CsIr2BiSb [I4mm]; r2SCAN; energy of formation -0.25 eV per atom
L10 PtCo [No. 123]; r2SCAN; energy of formation -0.14 eV per atom
Cr<sub>7</sub>Se<sub>8</sub> [No. 12]; PBE; volume 18.8 Å³ per atom [observed: volume = 18.64 Å³/atom (diffraction)]
Fe<sub>2</sub>La<sub>2</sub>Na<sub>2</sub>Cl<sub>3</sub> [No. 164]; PBE; volume 23.4 Å³ per atom
CdB<sub>6</sub>O<sub>10</sub> [No. 5]; TASK; calculated excess of the least direct gap over the band gap in TASK 0.23 eV
NbCoTe<sub>2</sub> [No. 53]; r2SCAN; energy of formation -0.37 eV per atom
Hf<sub>2</sub>MgO<sub>5</sub> [No. 44]; HSE06; net moment 0.00 μB per atom
FeRbTe<sub>2</sub> [No. 66]; r2SCAN+rVV10; calculated least direct gap 0.80 eV
V<sub>2</sub>NaF<sub>6</sub> [No. 125]; r2SCAN+U; volume 13.3 Å³ per atom
KRu2P2 [I4/mmm]; r2SCAN; density 4.98 g/cm³; energy above competing phases -82 meV/atom; cohesive energy 4.78 eV/atom; states at Fermi level 0.43 per eV per atom
Mo<sub>2</sub>HfN [No. 129]; r2SCAN; bulk modulus 265 GPa
Co2O3 [Cm]; r2SCAN+U; energy of formation -0.96 eV per atom
Bi<sub>3</sub>Te<sub>2</sub>S [No. 164]; r2SCAN+rVV10; volume 32.3 Å³ per atom
UB2 [P6/mmm], no spin; r2SCAN; density 13.08 g/cm³; cohesive energy 6.53 eV/atom; states at Fermi level 0.78 per eV per atom [observed: UB2 (P6/mmm): density = 12.7 g/cm³ (298 K), cohesive energy = 430.3 kcal/mol, or 6.22 eV per atom (derived from formation enthalpy at 298 K)]
delafossite CuRhO2 [R-3m]; HSE06; calculated band gap 2.27 eV [observed: band gap = 1.9 eV (3-layer polytype, powder, absorption edge in diffuse reflectance)]
IrScAs [No. 189]; r2SCAN; density 10.53 g/cm³; energy above competing phases 18 meV/atom; cohesive energy 5.74 eV/atom; states at Fermi level 0.53 per eV per atom
AlPS<sub>4</sub> (aluminium thiophosphate) [No. 112]; a fit to the RPA's screening (on r2SCAN's bands); inverse range of the screening 1.22 Å⁻¹
ThAlF<sub>7</sub> [No. 4]; TASK; calculated excess of the least direct gap over the band gap in TASK 0.00 eV
Ni<sub>4</sub>SrO<sub>5</sub> [No. 166], transition: Néel; r2SCAN linear response, mean field; mean-field Néel temperature by linear response 507 K
ThTaN3 [R-3c]; r2SCAN; volume 13.1 Å³ per atom
MoCrCl<sub>6</sub> [No. 162]; PBE; largest atomic moment 2.40 μB; magnetisation 0.00 T; lead of parallel spins over the best other order -149 meV per magnetic atom
sulvanite copper tantalum telluride; HSE06; calculated band gap 1.80 eV
HgMn3Te4 [I-42m]; r2SCAN+rVV10; volume 31.7 Å³ per atom
MnF<sub>4</sub> (manganese(IV) fluoride) [No. 139]; PBE; largest atomic moment 2.28 μB; magnetisation 0.48 T; size of the spin polarisation at Fermi level 100 %; lead of parallel spins over the best other order 14 meV per magnetic atom
MnIr<sub>2</sub>Ge [No. 225]; r2SCAN; volume 14.0 Å³ per atom
MoV<sub>4</sub>C<sub>5</sub> [No. 187]; PBE; net moment 0.00 μB per atom
HgIn2S4 [P-42c]; HSE06; calculated band gap 2.08 eV [observed: HgIn2S4 (Fd-3m): band gap = 1.64 eV (300 K, optical transmission)]
CuKO [No. 139]; r2SCAN; density 3.36 g/cm³; energy above competing phases -60 meV/atom; cohesive energy 3.62 eV/atom [observed: CuKO (KAgO type, I-4m2): density = 3.27 g/cm³ (directly measured density)]
VBeSiO<sub>4</sub> [No. 63]; r2SCAN+U; density 3.84 g/cm³; energy above competing phases 66 meV/atom
thoreaulite (Ta<sub>2</sub>SnO<sub>6</sub>); PBE; volume 13.4 Å³ per atom [observed: Ta2SnO6 (Cc): volume = 12.85 Å³/atom (diffraction)]
Al<sub>5</sub>IrOs<sub>2</sub> [No. 123], NM calculation; r2SCAN; shear modulus 70 GPa; Young's modulus 188 GPa
MoPtSi [Pnma]; r2SCAN; calculated band gap 0.00 eV